- BiSb3S6 (No. 8): LDA (remark: doubtful: it includes the strain energy of another functional's geometry) formation energy -0.33 eV/atom
- Ti2NbVN4 (No. 47): r2SCAN formation energy -1.56 eV/atom
- TaNb2N3 (No. 155): MACE-MPA-0 (machine-learned potential) formation energy -1.09 eV/atom
- YLuB4C4 (No. 83): PET-MAD-S 1.6 (machine-learned potential) formation energy -0.56 eV/atom
- SrCaBa2Zr4O12 (No. 139): LDA (remark: doubtful: it includes the strain energy of another functional's geometry) formation energy -3.75 eV/atom
- MgGeO3 (No. 12): MACE-MPA-0+D3(BJ) (machine-learned potential) formation energy -2.28 eV/atom; vs experiment: MgGeO3 (phase not stated): formation enthalpy = -1208.3 kJ/mol (298 K)
- Al2TaNbO8 (P2): PBEsol formation energy -2.96 eV/atom
- HgMgTe2 (No. 160): SevenNet-0+D3(BJ) (machine-learned potential) formation energy -0.45 eV/atom
- ZrSeTe (No. 156), free-standing 2D crystal, 1 layer: LDA (remark: doubtful: it includes the strain energy of another functional's geometry) formation energy -1.07 eV/atom
- rutile RuO2: PBEsol formation energy -1.13 eV/atom; vs experiment: formation enthalpy = -305.1 kJ/mol (298 K, Kubaschewski thermochemical tables)
- Ni2GeSi (P21): PET-OMat-S (machine-learned potential) formation energy -0.26 eV/atom
- Ti2TaNbRu8Al4 (No. 139): SCAN (remark: doubtful: it includes the strain energy of another functional's geometry) formation energy -0.91 eV/atom
- MoSeTe (R3m): PBE+D3(BJ) formation energy -0.45 eV/atom
- LiBiHf2O6 (No. 146): PBEsol formation energy -2.73 eV/atom
- InAsS4 (P2/m), sheet, 1 layer: PBE+D3(BJ) formation energy -0.11 eV/atom
- HfTiZr3N5 (No. 44): PBEsol formation energy -1.94 eV/atom
- AlN (No. 216): r2SCAN+D3(BJ) (remark: doubtful: it includes the strain energy of another functional's geometry) formation energy -1.71 eV/atom; vs experiment: AlN (P63mc): formation enthalpy = -318 kJ/mol (298.15 K)
- cubic BaTiO3: PBE formation energy -3.09 eV/atom; vs experiment: BaTiO3 (P4mm): formation enthalpy = -1653 kJ/mol (298 K)
- ZrPtSi (Pnma): PBEsol formation energy -1.24 eV/atom
- HfCl4 (No. 13): PBE+D3(BJ) formation energy -1.95 eV/atom; vs experiment: formation enthalpy = -237 kcal/mol (298 K)
- Bi4SnGe3O14 (No. 166): SevenNet-l3i5+D3(BJ) (machine-learned potential) formation energy -1.55 eV/atom
- Mn2FeCoPd2Ni10 (No. 139): PET-OMat-S (machine-learned potential) formation energy -0.08 eV/atom
- AlIn5P2As3Sb (No. 8): PBEsol formation energy -0.19 eV/atom
- La4Hf2ZrO12 (No. 148): r2SCAN (remark: doubtful: it includes the strain energy of another functional's geometry) formation energy -3.86 eV/atom
- Al3InP3As (No. 38): MACE-MPA-0 (machine-learned potential) formation energy -0.47 eV/atom
- GaAl3PAs3 (No. 8): PBE formation energy -0.48 eV/atom
- Hf2ZrSe3Te3 (No. 8): PBE+D3(BJ) formation energy -1.08 eV/atom
- β-MoTe2, free-standing 2D crystal, 1 layer: LDA (remark: doubtful: it includes the strain energy of another functional's geometry) formation energy -0.23 eV/atom
- CuPt-ordered InGaSb2: PET-OMAD-S (machine-learned potential) formation energy -0.08 eV/atom
- La3Sn7 (No. 65): LDA formation energy -0.71 eV/atom
- In4AsP3 (No. 215): PBEsol formation energy -0.20 eV/atom
- Sn6MgZnO8 (No. 1): MACE-MPA-0 (machine-learned potential) formation energy -1.51 eV/atom